[GFN1-xTB (tight binding)] hexagonal boron arsenide [P6_3/mmc, hexagonal], -0.5% isotropic strain within the (0001) plane: atomic volume = 16.9 A^3/atom; vs expt.: unstrained BAs (F-43m): volume = 13.63 Å³/atom (diffraction)
[PBEsol] orthorhombic FNbP [Cmmm, orthorhombic]: atomic volume = 15.8 A^3/atom
[PET-OMat-S (machine-learned potential)] Si7Ge4Sn3 [Cm], +3.6% biaxial strain in the (010) plane: atomic volume = 25.7 A^3/atom
[PBE] tetragonal BaMnSb2 [I4/mmm, tetragonal] (remark: not the ground state): atomic volume = 30.9 A^3/atom; vs expt.: volume = 31.22 Å³/atom (diffraction)
[PBE+D3(BJ)] tetragonal BrClNa6O2 [P4/mmm, tetragonal]: atomic volume = 18.3 A^3/atom
[rev-vdW-DF2] hexagonal ReS4Ti [P-6m2, hexagonal], at 2 GPa: atomic volume = 17.0 A^3/atom
[PBE] In4ISe2S [Cm]: atomic volume = 32.2 A^3/atom
[PBEsol] NaSnS2 [R-3m]: atomic volume = 21.7 A^3/atom
[PBEsol] rhombohedral CuF6Sn [R-3, rhombohedral], +2% uniaxial strain parallel to [0001]: atomic volume = 13.4 A^3/atom; vs expt.: unstrained CuF6Sn (R-3): volume = 13.12 Å³/atom (diffraction)
[PET-OMat-S (machine-learned potential)] tetragonal PZT 50/50 [P4mm, tetragonal], +1.2% isotropic strain within the (001) plane: atomic volume = 14.2 A^3/atom
[MACE-MPA-0+D3(BJ) (machine-learned potential)] monoclinic AlGaIn2O6 [Cm, monoclinic], -1% isotropic strain within the (001) plane: atomic volume = 11.6 A^3/atom
[MACE-MPA-0+D3(BJ) (machine-learned potential)] orthorhombic CaIrOS2 [Cmcm, orthorhombic], at 7.5 GPa: atomic volume = 14.8 A^3/atom